Computed values

When the tetragonal Al₂SrTe₄(100) surface in P4/nbm is calculated with r2SCAN+rVV10, the ionization energy is 5.87 eV. When the monoclinic NiTa₂Ge(001) surface in P2₁/m (NM calculation) is calculated with r2SCAN, the vacuum work function is 3.94 eV. We ran r2SCAN+rVV10 on triclinic SbPO₂F₆ in P1̄ and found that its hole polaron level above the VBM is 3.01 eV and its stabilisation energy of the self-trapped hole relative to the delocalised hole is 1.184 eV. When the cubic BeNi(110) surface in Pm3̄m is calculated with RPA, on RPBE's structures, the H adsorption energy (RPA) is -0.76 eV, the CO adsorption energy E_ads calculated within the random-phase approximation (RPA) is -1.40 eV and the RPA adsorption energy of H relative to that of CO is 0.64 eV. When a neutral Rh vacancy in CrRh5 in Cmmm (Rh-rich) is calculated with r2SCAN, the energy of formation is 2.04 eV. We ran r2SCAN on Ag2MgSnSe4 in I-42m and found that its shear elastic modulus is 13 GPa and its Young's modulus is 36 GPa. When the tetragonal Cu₃Pt₄Si(114) surface in I4/mmm is calculated with r2SCAN, the vacuum work function is 5.21 eV. We ran r2SCAN+rVV10 on monoclinic AgS₂O₆F₂ in P2₁/c and found that its theoretical density is 3.24 g/cm³, its energy relative to the most stable decomposition products is -16 meV/atom and its cohesive energy (E_coh) is 3.91 eV/atom. When CaCu2In in Pmma is calculated with r2SCAN, the magnetic moment is 0.00 Bohr magnetons per atom. When the cubic Ti₂In₂O₇(211) surface in Fd3̄m is calculated with r2SCAN (remark: perhaps lowered by a distortion), the E_surf is 0.96 J m-2. We ran r2SCAN on rhombohedral In₃Au₂Li₃ in R3m and found that its shear elastic modulus is 24 GPa and its Young's modulus is 64 GPa. We ran r2SCAN on the monoclinic In₃PdSr₂(001) surface in Cm and found that its E_surf is 0.60 J m-2. We ran r2SCAN on the tetragonal RuNb₄Ta₄(310) surface in I4/mmm and found that its E_surf is 2.80 J m-2. When monoclinic Co₂Nd₅O₁₂ in C2/m is calculated with r2SCAN, the volume per atom is 13.9 Å^3/atom. We ran r2SCAN+rVV10 on rhombohedral Cr₃Mg₂DyS₈ in R3̄m (remark: 4f moments left out) and found that its magnetic moment is 0.00 Bohr magnetons per atom. We ran r2SCAN on Ca5Ir19P12 in P-62m and found that its shear elastic modulus is 78 GPa and its Young's modulus is 208 GPa. We ran r2SCAN on Mn2Co21B6 in Fm-3m and found that its shear elastic modulus is 89 GPa and its Young's modulus is 232 GPa. When a neutral aluminum vacancy (V_Al) in orthorhombic AlTm₂Te in Cmcm (Al-rich) is calculated with r2SCAN, the energy of formation is 2.54 eV. When Zn5SeS4 in I-4m2 is calculated with DD-r2SCANH with spin-orbit coupling, the theoretical VBM–CBM gap is 3.50 eV. When the fergusonite NbYO₄(010) surface in C2/c is calculated with the study of adsorption in HSE06+D4 (starting from r2SCAN's structures), the ΔE_ads(OH) at the HSE06-D4 level is 2.12 eV. We ran r2SCAN on NiAs-type TiSb in P63/mmc and found that its ΔE_f is -0.56 eV/atom. In the lab, it shows a formation enthalpy of -127 kJ/mol (give or take 0.025, at 298 K, by direct synthesis calorimetry). When the trigonal Ba₃O₂Br(011̄2) surface in P3̄m1 is calculated with r2SCAN, the E_surf is 0.27 J m-2. We ran the study of a defect (r2SCAN, against HSE06's band edges) on a titanium-for-silicon substitution (Ti_Si) in 4H-SiC and found that its defect formation enthalpy at mid-gap E_F under the growth conditions most favourable to the defect is 2.33 eV and its E_form (lowest-energy defect site, midgap E_F, growth conditions favouring the defect) is 2.33 eV. We ran RPBE on the hexagonal Mn₃Hf₂Ge(112̄0) surface in P6₃/mmc and found that its ΔE_O (RPBE) is -2.55 eV, its ΔE_N (RPBE) is -2.20 eV and its nitrogen adsorption energy minus oxygen adsorption energy calculated with the RPBE functional is 0.352 eV. We ran r2SCAN+D4 on tetragonal TaTiSe in P4/nmm and found that its volume per atom is 18.7 Å^3/atom. When monoclinic Sn₂Ba₄O in P2₁/m is calculated with r2SCAN, the volume per atom is 39.4 Å^3/atom. When MnBr2 in P-3m1 is calculated with r2SCAN+rVV10, the ΔE_f is -1.22 eV/atom. Experimentally, MnBr2 (P-3m1) has a formation enthalpy of -384.9 kJ/mol, or -1.33 eV/atom (hexagonal, 298 K). We ran r2SCAN on the monoclinic Ir₃Ru₃Ce₂B₄(102) surface in P2/m and found that its E_surf is 2.47 J m-2. When the (02-21) surface of Ir3S8 in R-3 is calculated with RPBE, the ΔE_O (RPBE) is 0.76 eV. When cubic Ni₂₁Y₂B₆ in Fm3̄m is calculated with r2SCAN, the ΔE_f is -0.31 eV/atom. When La3Mg7In4 in Immm is calculated with r2SCAN, the magnetic moment is 0.00 Bohr magnetons per atom. We ran r2SCAN on trigonal Sn₃Tl₂Au in P3̄m1 and found that its shear elastic modulus is 7 GPa and its Young's modulus is 20 GPa.